Simulation summary

| crystal | symmetry | case | experiment | theory | calculated band gap Eg [eV] |
|---|---|---|---|---|---|
| Mg15O16Sr | Im-3m, no. 229 | - | - | HSE06 | 6.1 |
| Bi3O16SnTa3W | C2, no. 5 | - | - | HSE06 | 2.9 |
| Ag2CdSiSe3S | Cm | - | - | HSE06 | 1.5 |
| Al7As3P2S3 | Pmc2_1, no. 26 | - | - | HSE06 | 2.8 |
| O4TiV | C2/m, no. 12 | - | - | r²SCAN+U | 1.2 |
| Al13AsP10Se3 | P3, no. 143 | - | - | DD-r²SCANH with spin-orbit coupling | 2.8 |
| Mg5S6 | R-3m | - | - | HSE06 | 3.0 |
| CaCd(SO4)2 | I-4m2 | - | - | r²SCAN | 4.8 |
| CsLa24O36 | C2/m, no. 12 | - | - | r²SCAN | 0.0 |
| Ag8IIn7MnSe3Te12 | P1, no. 1 | - | - | r²SCAN+rVV10 | 0.6 |
| layered perovskite LaLiO4Ti | - | - | - | HSE06 | 4.0 |
| Ba4Bi4Nb | P4_2/nmc, no. 137 | - | - | r²SCAN+rVV10 | 0.0 |
| F6Hg2Sb | P-1, no. 2 | - | - | DD-RSH-CAM with spin-orbit coupling | 0.9 |
| TiGe3O8 | P21/c | - | - | HSE06 | 3.6 |
| Ag3SBr (silver sulfobromide) | C2, no. 5 | NSP calculation | Ag3SBr (cubic anti-perovskite, Pm-3m): band gap = 0.97 eV (film, photothermal deflection spectroscopy) | r²SCANh | 1.5 |
| Ni2Cd3Ge | Fd-3m | - | - | HSE06 | 0.0 |
| AsFSrZn | P4/nmm, no. 129 | - | - | HSE06 | 1.5 |
| Ba2La3Ru3 | P63/mcm | - | - | r²SCAN+rVV10 | 0.0 |
| BaCuNaSe2 | Fddd, no. 70 | - | - | r²SCAN | 1.4 |
| AuRhS2 | P6_3/mmc, no. 194 | - | - | HSE06 | 1.6 |
| Hg3Ga2S6 | P21 | - | - | DD-r²SCANH with spin-orbit coupling | 2.0 |
| trigonal Bi2Ge2Te5 | - | - | - | HSE06 | 1.0 |
| CaAlGeN3 | Cc | - | - | HSE06 | 4.7 |
| Cl6Mg4S5 | P-1, no. 2 | - | - | HSE06 | 3.7 |